Simulation summary

Calculations on Ni2Co3O8 in C2/m with r²SCAN yield a volume per atom of 9.2 Å³ per atom.

Experiment gives BaBiO3 (P21/c) a volume of 16.36 Å³/atom (diffraction). Calculations on low-temperature monoclinic BaBiO3 in P21/c with r²SCAN yield a volume per atom of 16.6 Å³ per atom.

With r2SCAN+rVV10, we obtain for Co3SnBi in Pnma a volume per atom of 15.9 Å³ per atom.

Calculations on Tl3NbS4 in Fdd2 with r2SCAN+rVV10 yield a volume per atom of 28.7 Å³ per atom.

In the lab, MgIr2 (P63/mmc) shows a volume of 16.17 Å³/atom (diffraction). Calculations on C14 MgIr2 with r²SCAN yield a volume per atom of 16.2 Å³ per atom.

Calculations on TlNiAlBr6 in P-1 with r²SCAN yield a volume per atom of 32.7 Å³ per atom.

Calculations on Ba2GaTaO6 in Fm-3m with HSE yield a volume per atom of 13.0 Å³ per atom.

Experiment gives Fe2O3 (R-3c) a volume of 10.09 Å³/atom (diffraction). With HSE, we obtain for Fe2O3 in Pnnm a volume per atom of 16.0 Å³ per atom.